DFT (LDA) predicts that tetragonal CrPO5 (#85) has a maximum site-projected spin moment of 0.713 Bohr magnetons.

HSEsol predicts that rhombohedral MoNb4SSe9 (#160) has a maximum site-projected spin moment of 0.704 Bohr magnetons.

DFT (LDA) predicts that Cl substituting for S in Na2HSI (P21/m) (1 in 8) (remark: doubtful: differences from other cells or methods may come from unequal k-meshes, smearings or other settings) has a maximum site-projected spin moment of 0.253 Bohr magnetons.

DFT-r2SCAN gives the (010) surface plane of monoclinic V2Sc2O7 (#12) (8.9-Å-thick slab) a maximum site-projected spin moment of 0.821 Bohr magnetons.

DFT-PBEsol gives Fe-langasite Sr3Fe3Si2NbO14 (remark: not the ground state) a maximum site-projected spin moment of 3.708 Bohr magnetons. Measurements on it find an ordered moment of 3.87 μB (for Fe, 1.8 K, neutron powder diffraction).

DFT-HSE06 predicts that rhombohedral Cr2Nb2HfN5 (#160) has a maximum site-projected spin moment of 2.619 Bohr magnetons.

HSEsol predicts that In2CuMnS4 (I-42m) has a maximum site-projected spin moment of 4.236 Bohr magnetons.

RS-DDH predicts that substitutional W on the Ta site in monoclinic TaInO4 (#12) (1 out of 6) (remark: doubtful: the result may have an error that comes from the set-up or the analysis) has a maximum site-projected spin moment of 0.433 Bohr magnetons.